Calculated properties

Ba4In2Te2Se5 in P4/mbm by DFT (r2SCAN) -> theoretical electronic band gap 2.24 eV
trigonal SrZn₂N₂ in P-3m1, #164 by hybrid DFT (HSE06) -> theoretical electronic band gap 1.65 eV; vs measured: band gap = 1.6 eV (powder)
cubic HfIr₂Zn in Fm-3m, #225 by DFT (r2SCAN) -> theoretical electronic band gap 0.00 eV
V3MoO6 in R3 by r²SCAN+U+rVV10 -> theoretical electronic band gap 0.78 eV
monoclinic MgZn₂Se₃ in Cc, #9 by G0W0 with spin-orbit coupling -> theoretical electronic band gap 3.14 eV
orthorhombic Cu₂SiSe₂S in Cmc2₁, #36 by hybrid DFT (HSE06) -> theoretical electronic band gap 1.95 eV
orthorhombic Rb₂SeO₄ in Pnma, #62 by hybrid DFT (HSE06) -> theoretical electronic band gap 5.97 eV
orthorhombic Ba₆IrPd₂ in Pnnm, #58 by DFT (r2SCAN) -> theoretical electronic band gap 0.00 eV
CeZr2GeO8 in I-42m by hybrid DFT (HSE06) -> theoretical electronic band gap 3.54 eV
cubic Na3PSe4 in I-43m by hybrid DFT (HSE06) -> theoretical electronic band gap 2.01 eV
cubic BaSnO₃ in Pm-3m, #221 by r²SCANh -> theoretical electronic band gap 2.55 eV; vs measured: band gap = 3.1 eV (perovskite)
zircon-type BiVO₄ by hybrid DFT (HSE06) -> theoretical electronic band gap 3.74 eV
tetragonal Zn₂TeS in I-42d, #122 by DFT (r2SCAN) -> theoretical electronic band gap 2.00 eV; vs measured: ZnS0.5Te0.5 (alloy): band gap = 2.36 eV
trigonal PbCu₂SiS₄ in P3₂21, #154 by hybrid DFT (HSE06) -> theoretical electronic band gap 2.31 eV; vs measured: PbCu2SiS4 (α, trigonal): band gap = 1.69 eV
rhombohedral Ho₆WO₁₂ in R-3, #148 by DFT (r2SCAN) (remark: 4f levels left out) -> theoretical electronic band gap 3.38 eV
tetragonal Li₂CdSnS₄ in I-4, #82 by hybrid DFT (HSE06) -> theoretical electronic band gap 3.20 eV; vs measured: Li2CdSnS4 (orthorhombic, Pmn21): band gap = 3.26 eV